Simulation summary

[MN12-SX] Al2Ca2Te5 [P-3m1]: calculated minimum direct band gap = 1.388 eV, reciprocal of the direction-averaged inverse hole effective mass = 0.565 m0
[DFT-HSE06] Ba2Bi2Pb [Ibam] (remark: doubtful: the gap is so narrow that the bands may be inverted): reciprocal of the direction-averaged inverse hole effective mass = 0.255 m0
[DFT-r2SCAN] Cd6SrZn4 [P-6m2]: V/N = 20.9 A^3/atom
[WC] Al6Cr6Mn [Immm] (remark: doubtful: it includes the strain energy of another functional's geometry): formation energy = 0.09 eV/atom
[DFT-r2SCAN] AgCuIr4 [Amm2]: ρ = 18.21 g/cm^3, average nearest-neighbor distance = 2.627 Å, length of lattice vector a = 4.492 Å, unit cell dimension b = 8.038 Å, lattice parameter c = 4.751 Å, mean distance d_avg of the 12 nearest atoms from the Ir site = 2.723 Å
[DFT-HSE06] Hg3S2Se2Zn [Fmm2]: conduction-band effective mass = 0.06 m0
[DFT-r2SCAN] BeCd2Se2Te [P3m1]: reciprocal of the direction-averaged inverse hole effective mass = 0.288 m0, polycrystalline shear modulus in the Voigt-Reuss-Hill approximation = 19.93 GPa, VRH Young's modulus = 53.16 GPa, second-order elastic constant C11 = 80.13 GPa, second-order elastic constant C12 = 36.46 GPa
[DFT-r2SCAN] BaCdLa2S5 [I4/mcm]: V/N = 25.7 A^3/atom
[DFT-r2SCAN] AgAu4Pt2Ru [R-3m]: DOS within ~0.2 eV of E_F = 0.505 states/eV per atom, spin polarization P close to the Fermi level = -45.27 %, maximum local spin moment = 2.180 Bohr magnetons
[DFT-HSE06] Mg4PbSiO8 [P3m1]: calculated minimum direct band gap = 3.744 eV, median optical transition energy = 11.65 eV
[DFT-PBEsol] CdGeSe4Zn [I-4], (001) biaxial strain, ε = -1.5%: conduction-band effective mass = 0.11 m0
[PET-MAD-S 1.6 (machine-learned potential)] AsCdP [C2] (remark: doubtful: it relaxed to a cell whose proportions differ from the given one's by over 8%; without LO-TO splitting): highest phonon wavenumber at q = 0 (without LO–TO splitting) = 304 1/cm
[DFT-HSE06] chalcopyrite AgInSe2 [I-42d], +2.4% axial strain along [001] at fixed cross-section: calculated E_gap = 0.97 eV; vs experiment: unstrained AgInSe2 (I-42d): band gap = 1.24 eV (single crystal, 80 K, optical absorption edge)
[DFT-PBEsol] O5Pr2S2Zr2 [I4/mmm], (001) biaxial strain, ε = +1.5%: maximum local spin moment = 1.906 Bohr magnetons, strain energy = 4.508 meV atom⁻¹, mean in-plane normal stress in the tension-positive convention = 2.967 GPa
[HSE06+D3] C3H7PO2 [P-1]: calculated minimum direct band gap = 5.739 eV, reciprocal of the direction-averaged inverse hole effective mass = 2.677 m0
[DFT-HSE06] monoclinic O4WZn, (010) biaxial strain, ε = -1%: calculated E_gap = 4.43 eV